{"formula": "In₃GaAsBi₃", "sg": "#25", "xc": "GGA-PBEsol", "crystal density [g cm⁻³]": 6.864, "average nearest-neighbor distance [Å]": 2.765, "unit-cell edge length a [Å]": 4.544, "unit cell dimension b [Å]": 4.569, "cell parameter along the c axis [Å]": 13.01, "average Bi-site bond length (4 nearest neighbors) [Å]": 2.856}
{"formula": "magnesium tin selenide MgSnSe₂", "sg": "#31", "xc": "PET-OMat-S (machine-learned potential)", "remark": "doubtful: the cell's symmetry or starting geometry may have kept it from a lower structure", "formation enthalpy [eV per atom]": -0.7}
{"formula": "aluminum indium gallium oxide Al₂InGaO₆", "sg": "#164", "xc": "LDA", "unit-cell edge length a [Å]": 3.139, "cell parameter along the c axis [Å]": 11.73, "crystal density [g cm⁻³]": 5.549, "average nearest-neighbor distance [Å]": 1.900, "minimum first-shell distance around Ga [Å]": 2.045, "longest Ga bond length in the first coordination shell [Å]": 2.045}
{"formula": "2H delafossite AgCoO₂", "case": "+2.25% (0001) biaxial strain", "xc": "GGA-PBEsol", "E_strained − E_unstrained [meV atom⁻¹]": 10.92, "mean in-plane stress σ_∥ (positive = tensile) [GPa]": 7.000}
{"formula": "Nb-Ta-Co compound Nb₃TaCo₁₂", "sg": "#166", "xc": "SevenNet-0 (machine-learned potential)", "K_0 [GPa]": 224}
{"formula": "Cd4ZnS3Se2", "sg": "R3m", "case": "+1.6% biaxial strain in the (0001) plane", "xc": "r²SCAN", "directionally averaged hole effective mass (harmonic mean) [m₀]": 0.356, "E_strained − E_unstrained [meV atom⁻¹]": 3.435, "mean in-plane stress σ_∥ (positive = tensile) [GPa]": 1.476}
{"formula": "orthorhombic perovskite NaZnF₃", "case": "-3% (001) biaxial strain", "xc": "HSE06@PBE", "computed energy band gap [eV]": 6.5}
{"formula": "HfO2", "sg": "C2/m", "case": "+1.6% biaxial strain in the (100) plane, other dimensions held", "xc": "HSE06@PBE", "computed energy band gap [eV]": 6.6, "measured": "unstrained HfO2 (monoclinic, P21/c): band gap = 5.7 eV"}
{"formula": "IrAl2", "sg": "P4/mmm", "case": "+1.5% uniaxial strain along [110], other dimensions held", "xc": "GGA-PBEsol", "near-Fermi-level density of states (DOS, window half-width ≈ 0.2 eV) [states/eV per atom]": 0.332, "average v_F [10⁵ m/s]": 8.231, "E_strained − E_unstrained [meV atom⁻¹]": 2.240, "uniaxial normal stress (compression negative) [GPa]": 2.909}
{"formula": "Co-Hf-V compound Co₂HfV₂", "sg": "#139", "xc": "TPSS", "near-Fermi-level density of states (DOS, window half-width ≈ 0.2 eV) [states/eV per atom]": 0.783}
{"formula": "Ge₄S₂SeTe", "sg": "#6", "xc": "LDA", "average electron effective mass [m₀]": 0.20}
{"formula": "gallium aluminum oxide Ga₃AlO₆", "sg": "#8", "xc": "HSE06@PBE", "computed smallest direct gap [eV]": 4.205, "measured": "Al0.5Ga1.5O3 (alloy, monoclinic beta, C2/m): band gap = 5.15 eV (film, XPS energy loss onset)"}